Computed values

Crystal & Space group & System & expt. & Method & Volume per atom [A^3/atom] \\
\hline
D019 Zr$_3$Al & - & - & Zr3Al (Pm-3m): volume = 21.18 Å³/atom (diffraction) & r2SCAN & 21.1 \\
In & Pm$\bar{3}$m, cubic & - & In (I4/mmm): volume = 26.14 Å³/atom (diffraction) & PBE & 29.2 \\
In$_2$GaAs$_2$Sb & P3m1, trigonal & - & - & PET-OMAD-S (machine-learned potential) & 28.5 \\
Al$_3$BSb$_2$As$_2$ & Pmm2, orthorhombic & - & - & MACE-MPA-0 (machine-learned potential) & 23.7 \\
ordered SnS$_{0.5}$Se$_{0.5}$ & P4/mmm, tetragonal & -1.6% uniaxial deformation along [100] & - & WC & 25.6 \\
Sc$_4$In$_3$YN$_8$ & Pm, monoclinic & +1.6% (001) biaxial strain & - & PBEsol & 12.4 \\
Nb$_3$Mo$_3$AgAl & Pmm2, orthorhombic & - & - & PBEsol & 16.1 \\
TiWO5 & I4mm & - & - & vdW-DF-cx & 17.5 \\